First-principles data

Task: estimate the GGA-PBEsol result for Pt2Be2Si [P-3m1].
Answer: volume per atom 13.4 Å^3/atom

Measurements on MgAg3 (Pm-3m) find a volume of 17.34 Å³/atom (diffraction).
Q: What does r2SCAN meta-GGA give for D023 MgAg₃?
A: The volume per atom is 17.4 Å^3/atom.

Q: What does r2SCAN+rVV10 give for AgZn₄Te₄Br [R3m, no. 160]?
A: The volume per atom is 28.4 Å^3/atom.

When SrSn2As2 (R3m) is measured, the volume is 27.27 Å³/atom (diffraction).
Task: estimate the r2SCAN+rVV10 result for SrSn2As2 [P-3m1].
Answer: volume per atom 29.1 Å^3/atom

Q: What does r2SCAN+rVV10 give for Li₃Pt₂Bi₂ [I4̄2d, no. 122]?
A: The volume per atom is 18.4 Å^3/atom.

When SrGa2H2 (P-3m1) is measured, the volume is 15.71 Å³/atom (diffraction).
Q: What does r2SCAN+rVV10 give for SrGa2H2 [P-3m1]?
A: The volume per atom is 15.4 Å^3/atom.

Q: What does rev-vdW-DF2 give for CNOF₅ [P1, no. 1]?
A: The volume per atom is 14.7 Å^3/atom.

Task: estimate the r2SCAN meta-GGA result for Sc₂Zr₂Pt₃Cu [Pn3̄m, no. 224].
Answer: volume per atom 18.0 Å^3/atom

Q: What does r2SCAN meta-GGA give for Sr₂IrB [Cmce, no. 64]?
A: The volume per atom is 27.8 Å^3/atom.

Q: What does r2SCAN meta-GGA give for florenskyite (TiFeP)?
A: The volume per atom is 12.2 Å^3/atom.

Task: estimate the HSE06 hybrid DFT result for SiSeS [Cmmm, no. 65].
Answer: volume per atom 37.1 Å^3/atom

Q: What does r2SCAN+rVV10 give for Ca3MgSi2 [Pmc21]?
A: The volume per atom is 24.9 Å^3/atom.